MoRu6Ga5 [Immm] by DFT (r2SCAN) → average volume per atom 13.7 Å³ per atom
Ag2F6GaPd [P-1, triclinic] by DFT (r2SCAN) → average volume per atom 13.2 Å³ per atom
sulvanite-type Cu3Se4Ta [P-43m, cubic] by DFT (r2SCAN) → average volume per atom 22.8 Å³ per atom
ZrZn [Pm-3m] by DFT (r2SCAN) → average volume per atom 18.4 Å³ per atom [measured: volume = 18.56 Å³/atom (diffraction)]
CuLaPdZn [R3m, rhombohedral] by DFT (r2SCAN) → average volume per atom 20.1 Å³ per atom
AgZn8 [C2/m, monoclinic] by DFT (r2SCAN) → average volume per atom 14.4 Å³ per atom
RbTaTe3 [P6_3/mmc, hexagonal] by r2SCAN+rVV10 → average volume per atom 34.1 Å³ per atom
O12P3V2 [P2_1/c, monoclinic] by r2SCAN+U → average volume per atom 12.0 Å³ per atom [measured: volume = 12.20 Å³/atom (diffraction)]
AgLa2Ni [P4/mmm, tetragonal] by DFT (r2SCAN) → average volume per atom 24.8 Å³ per atom
V2CoPd9 [P4/mmm] by DFT (r2SCAN) → average volume per atom 14.5 Å³ per atom
PdPt3Te8 [C2/m, monoclinic] by r2SCAN+rVV10 → average volume per atom 24.8 Å³ per atom
Cr2Ti5O13 [P-1] by r2SCAN+U → average volume per atom 10.3 Å³ per atom
Ni2S [Cmc2_1, orthorhombic] by DFT (r2SCAN) → average volume per atom 12.9 Å³ per atom
LaAgAl2 [Cmcm] by DFT (r2SCAN) → average volume per atom 22.9 Å³ per atom
FrSc5Te8 [C2/m, monoclinic] by r2SCAN+rVV10 → average volume per atom 31.9 Å³ per atom
Cl8K4Tl3 [C2/m, monoclinic] by r2SCAN+rVV10 → average volume per atom 31.0 Å³ per atom